Computed values

When Ag₃Cu (space group I4/mmm) is calculated with EAM (force field), the Hill shear modulus is 35.78 GPa, the VRH-averaged elastic modulus E is 97.46 GPa, the second-order elastic constant C11 is 142.0 GPa, the second-order elastic constant C12 is 108.6 GPa, the second-order elastic constant C13 is 103.5 GPa and the second-order elastic constant C33 is 144.2 GPa.
When Pd4Se (space group P-421c) (+3.6% uniaxial strain along [001]) is calculated with DFT (r2SCAN), the a is 5.197 Å, the length of lattice vector c is 5.895 Å, the crystal density is 10.53 g/cc, the ⟨d_NN⟩ is 2.454 Å, the distance from selenium to the closest atom in its first coordination shell is 2.454 Å and the d_max from Se to its first coordination shell is 2.543 Å. Experiment gives unstrained Pd4Se (P-421c) a = 5.23, c = 5.646 Å and a density of 10.74 g/cm³ (pycnometry).
When Ti₅Sn (space group Cmmm) is calculated with GAM, the mean density of states in a window of roughly ±0.2 eV centred on E_F is 1.287 states/eV per atom.
We ran DFT (r2SCAN) on La₅YAu₄In₂ (space group I4mm) and found that its crystal density is 9.056 g/cc, its ⟨d_NN⟩ is 3.231 Å, its a is 5.324 Å, its length of lattice vector c is 23.30 Å and its avg. NN distance at the In site (14 neighbors) is 3.567 Å.
We ran optB86b-vdW on tin(II) chloride (space group C2/m) and found that its theoretical minimum direct band gap is 2.396 eV. As measured, SnCl2 (Pnma) has a band gap of 3.9 eV (300 K, diffuse reflectance).
When Ti₄ZnInP₂ (space group P6̄m2) is calculated with DFT (PBEsol), the heat of formation is -0.69 eV per atom.
When Ba₅Sb₂OSe (space group P4/mmm) is calculated with DFT (r2SCAN) (remark: without LO-TO splitting), the highest phonon wavenumber at q = 0 (without LO–TO splitting) is 229 cm⁻¹.
When Al2GaP3 (space group R3) is calculated with WC, the theoretical band gap is 1.57 eV.
When Au₁₀ZnAg (space group C2/m) is calculated with DFT (r2SCAN), the crystal density is 17.22 g/cc, the ⟨d_NN⟩ is 2.836 Å, the a is 8.183 Å, the unit-cell parameter b is 8.324 Å, the length of lattice vector c is 6.393 Å and the lattice angle β of the conventional cell is 108.3 deg.
When V₂B₃ (space group Cmcm) (+3% uniaxial strain along [100], other dimensions held) is calculated with hybrid DFT (HSE06), the theoretical band gap is 0.00 eV.
When Mg2CdZn2O5 (space group R3m) is calculated with hybrid DFT (HSE06), the theoretical minimum direct band gap is 2.184 eV and the hole eff. mass (directional harmonic avg.) is 0.973 mₑ.
We ran DFT (r2SCAN) on Mg3Ca (space group Fm-3m) and found that its atomic volume is 25.9 Å³/atom.